Within DFT-HSE06, a Co dopant on a Mn site (site 2 of 2) in alpha-MnMoO4 (C2/m) (1 out of 4) (remark: not the ground state) is found to have a theoretical largest energy gap near the Fermi level of 2.882 eV, a theoretical gap between the highest occupied and lowest unoccupied levels of 2.882 eV, a net magnetic moment of the simulation cell (spin only) of 18 Bohr magnetons and a max. atomic spin moment m_s of 4.547 Bohr magnetons.
Neutral interstitial Ga in orthorhombic SrGa2B2O7 (Cmcm) (cell size N_atoms = 48) was studied in DD-r²SCANH (remark: doubtful), where its theoretical largest energy gap near the Fermi level equals 2.982 eV.
Within GW (G0W0@r²SCAN), orthorhombic InGaBAs3 (Imm2) is found to have a theoretical largest energy gap near the Fermi level of 0.460 eV and a theoretical gap between the highest occupied and lowest unoccupied levels of 0.460 eV.
Within HSEsol, a Hg dopant on an Al site in tetragonal Al2CS (P-4m2) (1 out of 16) (remark: doubtful) is found to have a theoretical largest energy gap near the Fermi level of 0.641 eV.
A Pt dopant on a Cu site in hexagonal CuH (P6_3mc) (1 out of 18) was studied in DFT-r2SCAN, where its theoretical largest energy gap near the Fermi level equals 0.992 eV and its theoretical gap between the highest occupied and lowest unoccupied levels equals 0.000 eV.
Na substituting for K in KBrF6 (R-3m) (1 in 8) was studied in DFT-HSE06, where its theoretical largest energy gap near the Fermi level equals 5.207 eV and its theoretical gap between the highest occupied and lowest unoccupied levels equals 5.207 eV.
CuSiO3 (Pmma) was studied in DFT-PBEsol (remark: not the ground state; doubtful), where its theoretical largest energy gap near the Fermi level equals 1.580 eV. Measurements on CuSiO3 (dehydrated dioptase, R-3) find a band gap of 3.52 eV (powder, 300 K, UV-VIS reflectance).
Within DFT-HSE06, neutral antisite Al on the Sc sublattice (site 1 of 2) in monoclinic Sc2In3AlN6 (Cm) (cell size N_atoms = 24) is found to have a theoretical largest energy gap near the Fermi level of 2.357 eV and a theoretical gap between the highest occupied and lowest unoccupied levels of 2.357 eV.
Within mBJ, a Pb dopant on an Al site in monoclinic InGa2AlAs4 (Pm) (1 out of 4) is found to have a theoretical largest energy gap near the Fermi level of 0.703 eV and a theoretical gap between the highest occupied and lowest unoccupied levels of 0.000 eV.
A neutral N vacancy in NiC2N2S2 (C2/m) (42-atom cell) was studied in DD-r²SCANH, where its theoretical largest energy gap near the Fermi level equals 1.366 eV, its net magnetic moment of the simulation cell (spin only) equals 11 Bohr magnetons and its max. atomic spin moment m_s equals 1.579 Bohr magnetons. In the lab, undoped NiC2N2S2 (C2/m) shows a band gap of 2.5 eV (powder, diffuse reflectance).
Within r²SCAN50, cubic antiperovskite Ca3GeO is found to have a theoretical largest energy gap near the Fermi level of 2.270 eV and a theoretical gap between the highest occupied and lowest unoccupied levels of 2.270 eV. In the lab, Ca3GeO (Imma) shows an optical gap of 0.8 eV (from a Tauc plot for a direct gap, at room temperature, by diffuse reflectance, on a pressed powder).
Within DFT (LDA), a neutral Zr vacancy in ZrNH (F-43m) (48-atom cell) is found to have a theoretical largest energy gap near the Fermi level of 1.365 eV and a theoretical gap between the highest occupied and lowest unoccupied levels of 0.000 eV.
A Lu dopant on a La site (8-fold site) in monoclinic La2SiO5 (1 out of 8) was studied in DFT-HSE06, where its theoretical largest energy gap near the Fermi level equals 6.186 eV and its theoretical gap between the highest occupied and lowest unoccupied levels equals 6.186 eV. When La2SiO5 (P21/c) is measured, the optical gap is 4.94 eV (undoped, indirect Tauc plot, diffuse reflectance).
Within DFT-HSE06, Cl substituting for F in Rb2ScAgF6 (I4/mmm) (1 in 18) is found to have a theoretical largest energy gap near the Fermi level of 4.673 eV and a theoretical gap between the highest occupied and lowest unoccupied levels of 4.673 eV.
Within DD-r²SCANH, orthorhombic ordered Sc0.625In0.375N (Pmmm) is found to have a theoretical largest energy gap near the Fermi level of 1.913 eV and a theoretical gap between the highest occupied and lowest unoccupied levels of 1.913 eV.
rhombohedral CrGaB2O6 (R-3) was studied in DFT-r2SCAN, where its theoretical largest energy gap near the Fermi level equals 3.092 eV and its theoretical gap between the highest occupied and lowest unoccupied levels equals 3.092 eV.
Within DFT-PBEsol, trigonal ordered Zn0.5Cd0.5Te (P3m1) is found to have a theoretical largest energy gap near the Fermi level of 0.725 eV and a theoretical gap between the highest occupied and lowest unoccupied levels of 0.725 eV.
A neutral Nb vacancy defect in triclinic NbS2F2 (P-1) (cell size N_atoms = 30) was studied in PBEsol0 (remark: doubtful), where its theoretical largest energy gap near the Fermi level equals 1.842 eV.
Within r²SCANh, ilmenite-type ZnSnO3 (R-3) is found to have a theoretical largest energy gap near the Fermi level of 3.176 eV and a theoretical gap between the highest occupied and lowest unoccupied levels of 3.176 eV. Experiment gives it an optical gap of 3.7 eV (at an unstated temperature, by optical absorption).
A neutral Sc vacancy (6-fold site) in YSc4CuS8 (R3m) (28-atom cell) was studied in r²SCAN+D3(BJ)-ATM, where its theoretical largest energy gap near the Fermi level equals 1.578 eV and its theoretical gap between the highest occupied and lowest unoccupied levels equals 0.000 eV.
A neutral F vacancy defect (next to 1 Ge and 1 V) in monoclinic Ge2VF8 (C2/m) (cell size N_atoms = 33) was studied in DD-RSH-CAM (remark: doubtful), where its theoretical largest energy gap near the Fermi level equals 3.094 eV.
Within DFT-PBEsol, Sr2TiO3F2 (P4/nmm) is found to have a theoretical largest energy gap near the Fermi level of 2.308 eV and a theoretical gap between the highest occupied and lowest unoccupied levels of 2.308 eV. In the lab, it shows a band gap of 3.36 eV (powder, 295 K, diffuse reflectance).
monoclinic GaAlAsSb (Cm) was studied in DFT (LDA), where its theoretical largest energy gap near the Fermi level equals 0.204 eV and its theoretical gap between the highest occupied and lowest unoccupied levels equals 0.204 eV.
Within DFT-HSE06, CuAlSe2 (P42/m) is found to have a theoretical largest energy gap near the Fermi level of 3.631 eV and a theoretical gap between the highest occupied and lowest unoccupied levels of 3.631 eV. Experimentally, CuAlSe2 (I-42d) has a band gap of 2.6 eV.